Calculated properties

compound	symmetry	functional	remark	result	expt.
orthorhombic CsCaI3	Pnma	derived from our DFT code (HSE06), and from an estimate of Ce³⁺'s light (PBEsol ΔSCF and a learned potential's force constants, scaled to measurement)	-	band gap less the estimated energy of Ce³⁺'s emission 1.89 eV	-
BaCaSb	I4/mmm	r2SCAN+rVV10	-	formation energy -1.16 eV/atom	-
CrUO5(SO4)	P21/c	r2SCAN+rVV10	-	density 4.35 g/cm³; energy above competing phases 50 meV/atom; cohesive energy 5.31 eV/atom	-
La2NCl3	Ibam	hybrid DFT (HSE06)	-	theoretical least direct gap 4.47 eV	-
Si(111) surface functionalized with an equimolar H/OH/SH monolayer at a strain of −2%	-	VASP (PBE)	counted from the hydrogen-terminated face	added surface stress 0.202 N/m	-
Pr-Mg compound PrMg2	Fd-3m	DFT (PBE)	-	formation energy -0.11 eV/atom	-
BaBr2·2H2O	P4/nmm	DFT (r2SCAN)	-	volume 16.1 Å³/atom	-
⅔ SH + ⅓ SiH3 on Si(111)	-	DFT (PBEsol)	-	grafting energy -0.298 eV per site	-
praseodymium nickel arsenide Pr2Ni3As4	P-4m2	DFT (r2SCAN)	-	formation energy -0.94 eV/atom	-
(010)-oriented La5P4Se surface	Immm	r2SCAN+rVV10	-	work function 3.03 eV	-
Ta3N5 (tritantalum pentanitride)	C2/m	DFT (r2SCAN)	-	formation energy -1.19 eV/atom	Ta3N5 (Cmcm): formation enthalpy -849.8 kJ/mol (powder, high-temperature oxide melt drop solution calorimetry)
(0001)-oriented GaAlSeS2 surface	P-3m1	band alignment in G0W0 (on r2SCAN's bands)	-	ionisation energy by G0W0 8.41 eV; electron affinity by G0W0 at the most stable face 5.46 eV	-
diaspore-type scandium oxide hydroxide	-	hybrid DFT (HSE06)	-	theoretical band gap 6.54 eV	-
(100)-oriented YbGeTe2 surface	Fd-3m	r2SCAN+rVV10	-	surface energy 0.46 J/m2	-
InSe with 20% GaSe, doped with 10^16.7 cm⁻³ Cd, grown at 650 °C with anion share 1	-	VASP (PBEsol with hybrid band edges)	in holes, at the solubility limit	log10 of the doping limit per cm³ 16.19	-
yttrium palladium sulfide YPd3S4	Pm-3n	r2SCAN+rVV10	-	density 6.07 g/cm³; energy above competing phases 3 meV/atom; cohesive energy 4.80 eV/atom; states at Fermi level 0.43 per eV per atom	-